First-principles data

SiO₂ (space group C2/c, #15), silicon-site rhenium (site 1 of 2), 1 of 18 replaced; DFT-HSE06; computed widest gap in the density of states around E_F 3.115 eV; computed occupied-unoccupied gap 2.655 eV; total spin moment m_s of the cell 1 μ_B; maximum site-projected spin moment 0.526 μ_B; vs experiment: undoped SiO2 (phase not stated): band gap = 9.0 eV (indirect)
GeSi₃C₃Sn (space group C2, #5); PBEsol+D3(BJ); computed widest gap in the density of states around E_F 0.207 eV; computed occupied-unoccupied gap 0.207 eV
BiTaO₄ (space group P-1, #2); GW (G₀W₀@r²SCAN); computed widest gap in the density of states around E_F 4.324 eV; computed occupied-unoccupied gap 4.324 eV; vs experiment: band gap = 3.06 eV (powder, UV-vis diffuse reflectance)
Cs₂SrSn₂Se₄ (space group C2/m, #12), neutral vacant selenium site (3-fold site), 27 atoms/cell; DD-r²SCANH (remark: doubtful); computed widest gap in the density of states around E_F 1.008 eV
Ag₆TaNbTe₈ (space group P-4m2, #115); DFT-HSE06; computed widest gap in the density of states around E_F 1.825 eV; computed occupied-unoccupied gap 1.825 eV
LiCa₃SbO₆ (space group R-3c, #167), calcium-site sodium, 1 of 12 replaced; r²SCAN+D3(BJ)-ATM; computed widest gap in the density of states around E_F 4.472 eV; computed occupied-unoccupied gap 0.000 eV
In₂GaAsSb₂ (space group I-4m2, #119), neutral vacant antimony site, 30 atoms/cell; DFT (LDA); computed widest gap in the density of states around E_F 0.281 eV; computed occupied-unoccupied gap 0.000 eV
NaBeAs (space group P6₃/mmc, #194); DFT-r2SCAN; computed widest gap in the density of states around E_F 1.661 eV; computed occupied-unoccupied gap 1.661 eV
wurtzite ZnS (space group P63mc); DFT-HSE06; computed widest gap in the density of states around E_F 3.352 eV; computed occupied-unoccupied gap 3.352 eV; vs experiment: band gap = 3.91 eV (2H, 2 K, gap at Gamma)
MgCd₂HgTe₄ (space group Amm2, #38), neutral vacant tellurium site (next to 2 Cd and 2 Hg), 32 atoms/cell; DD-PBE0; computed widest gap in the density of states around E_F 1.737 eV; computed occupied-unoccupied gap 1.737 eV
Mg3SSe2 (space group Cc), Te substituting for S, 1 in 6; MS0; computed widest gap in the density of states around E_F 3.456 eV; computed occupied-unoccupied gap 3.456 eV
ZnAl₂Se₃Te (space group P1, #1), zinc-site silver, 1 of 5 replaced; RS-DDH; computed widest gap in the density of states around E_F 2.106 eV; computed occupied-unoccupied gap 0.735 eV; total spin moment m_s of the cell 1 μ_B; maximum site-projected spin moment 0.319 μ_B
SiC₂N₄ (space group Pn-3m, #224), silicon-site gallium, 1 of 8 replaced; BLYP; computed widest gap in the density of states around E_F 4.217 eV; computed occupied-unoccupied gap 0.000 eV
vacancy-ordered double perovskite Rb₂PtCl₆ (space group Fm-3m, #225), rubidium-site potassium, 1 of 8 replaced; GW (G₀W₀@r²SCAN); computed widest gap in the density of states around E_F 4.380 eV; computed occupied-unoccupied gap 4.380 eV
Cu2Ga2STe3 (space group C2); DFT-r2SCAN; computed widest gap in the density of states around E_F 0.770 eV; computed occupied-unoccupied gap 0.770 eV
Mg₂SiO₄ (space group P-3m1, #164), silicon-site carbon, 1 of 4 replaced; DFT-HSE06; computed widest gap in the density of states around E_F 6.436 eV; computed occupied-unoccupied gap 6.436 eV; vs experiment: undoped Mg2SiO4 (forsterite, olivine, Pnma): band gap = 8.8 eV (approximate)
beta-GaSe, selenium-site platinum, 1 of 16 replaced; HSE06+D3(BJ); computed widest gap in the density of states around E_F 1.379 eV; computed occupied-unoccupied gap 1.379 eV; vs experiment: undoped GaSe (P63/mmc): band gap = 1.98 eV (295 K, optical absorption)
Ga6PAs4Sb (space group Cm), neutral Ga vacancy (site 1 of 6), 36-atom cell; DFT-HSE06; computed widest gap in the density of states around E_F 0.303 eV; computed occupied-unoccupied gap 0.000 eV
ZrS3 (space group P21/m), Rh substituting for Zr, 1 in 8; DFT-HSE06; computed widest gap in the density of states around E_F 1.234 eV; computed occupied-unoccupied gap 0.151 eV; total spin moment m_s of the cell 1 μ_B; maximum site-projected spin moment 0.113 μ_B; vs experiment: undoped ZrS3 (P21/m): band gap = 2.0 eV (roughly, at an unstated temperature)
SrMn2F6 (space group P-31m); DFT-HSE06; computed widest gap in the density of states around E_F 4.630 eV; computed occupied-unoccupied gap 4.630 eV; maximum site-projected spin moment 4.462 μ_B
Cu2SO5 (space group C2/m), P substituting for O (site 3 of 4), 1 in 20; DFT-HSE06; computed widest gap in the density of states around E_F 1.964 eV; computed occupied-unoccupied gap 1.964 eV; total spin moment m_s of the cell 5 μ_B; maximum site-projected spin moment 0.774 μ_B
beta-Ga2O3 (space group C2/m), Ni substituting for Ga (6-fold site), 25% Ni; DFT-HSE06 (remark: doubtful: the cells may differ in a second way, such as a distortion that only some of them made, so their differences needn't come from the stated change); computed widest gap in the density of states around E_F 1.303 eV; computed occupied-unoccupied gap 1.303 eV; vs experiment: undoped Ga2O3 (C2/m): band gap = 4.9 eV (direct)
HgGaAlTe₄ (space group I-4, #82), aluminum-site silicon, 1 of 5 replaced; DFT-HSE06; computed widest gap in the density of states around E_F 1.484 eV; computed occupied-unoccupied gap 0.000 eV
AlPSSe₃ (space group P1, #1), sulfur-site iodine, 1 of 8 replaced; DFT-r2SCAN (remark: doubtful); computed widest gap in the density of states around E_F 0.838 eV
Mg₃CdO₄ (space group Pmn2₁, #31); DFT-HSE06; computed widest gap in the density of states around E_F 3.742 eV; computed occupied-unoccupied gap 3.742 eV
MgScAlO4 (space group Imma), neutral Sc vacancy, 28-atom cell; DFT-r2SCAN; computed widest gap in the density of states around E_F 3.408 eV; computed occupied-unoccupied gap 0.000 eV
Cs2Sb2Al2O7 (space group P-3m1), Ba substituting for Cs, 1 in 6; DFT-PBEsol (remark: doubtful: the moment doesn't fit the electron count, so bands are partly filled on this k-mesh); computed widest gap in the density of states around E_F 3.257 eV; computed occupied-unoccupied gap 0.000 eV
MgSc₂SnN₄ (space group Pmm2, #25), neutral vacant tin site, 32 atoms/cell; TASK (remark: doubtful: the moment doesn't fit the electron count, so bands are partly filled on this k-mesh); computed widest gap in the density of states around E_F 2.211 eV; computed occupied-unoccupied gap 0.000 eV
Mg₂CdZn₂Te₅ (space group I-4m2, #119), magnesium-site silver, 1 of 10 replaced; DFT-PBEsol; computed widest gap in the density of states around E_F 1.231 eV; computed occupied-unoccupied gap 0.000 eV
V₂IrCoGe₂ (space group Pm, #6), iridium-site nickel (site 3 of 4), 1 of 8 replaced; r²SCAN+rVV10; computed widest gap in the density of states around E_F 0.634 eV; computed occupied-unoccupied gap 0.000 eV
KMnSbCl₆ (space group P312, #149), neutral potassium self-interstitial, 27 atoms/cell; DFT-HSE06; computed widest gap in the density of states around E_F 2.446 eV; computed occupied-unoccupied gap 1.711 eV; total spin moment m_s of the cell 14 μ_B; maximum site-projected spin moment 4.562 μ_B
YCuPbS₃ (space group Pnma, #62), lead-site bismuth, 1 of 8 replaced; PBEsol0 (remark: doubtful); computed widest gap in the density of states around E_F 1.263 eV